Simulation summary

At the r2SCAN+rVV10 level, Sc3Ni6Zn2 (space group Im-3m) shows a magnetic moment of 0.00 μB per atom.
According to r²SCAN, Ca2CdN2 (space group I4/mmm) has a magnetic moment of 0.00 μB per atom.
At the r2SCAN+rVV10 level, TlIn3S5 (space group C2/m) shows a magnetic moment of 0.00 μB per atom.
At the r²SCAN level, HfNb3C4 (space group C2/m) shows a magnetic moment of 0.00 μB per atom.
At the HSE level, Ca7MgGe16O40 (space group P1) shows a magnetic moment of 0.00 μB per atom.
At the r2SCAN+rVV10 level, GaSiSb (space group P-3m1) shows a magnetic moment of 0.00 μB per atom.
According to HSE, n = 2 Ruddlesden–Popper Sr3Ti2O7 has a magnetic moment of 0.00 μB per atom.
At the r²SCAN level, Ra3Ru2O7 (space group I4/mmm) (remark: the magnetic order is undecided) shows a magnetic moment of 0.36 μB per atom.
At the r2SCANh level, Ba8Pt7ZrTe8O48 (space group P312) shows a magnetic moment of 0.00 μB per atom.
At the r2SCAN+rVV10 level, Cd3ZnS4 (space group I-42m) shows a magnetic moment of 0.00 μB per atom.
According to r2SCAN+rVV10, La3Ni6Zn5 (space group Immm) has a magnetic moment of 0.00 μB per atom.
At the HSE level, Rb18La5TiSb12O36 (space group C2/m) (remark: the magnetic order is undecided) shows a magnetic moment of 0.01 μB per atom.
According to r2SCAN+rVV10, MnCd15Sn16As24P8 (space group P1) has a magnetic moment of 0.00 μB per atom.
At the r2SCAN+rVV10 level, chalcopyrite lithium aluminum telluride shows a magnetic moment of 0.00 μB per atom.
At the r²SCAN level, C36 ZrFe2 (space group P6_3/mmc) shows a magnetic moment of 1.21 μB per atom. Experiment gives ZrFe2 (Fd-3m) a saturation moment per atom of 1.047 μB (4.2 K, saturation magnetization).
At the r2SCAN+rVV10 level, orthorhombic terbium cobaltite (remark: 4f moments left out) shows a magnetic moment of 0.00 μB per atom.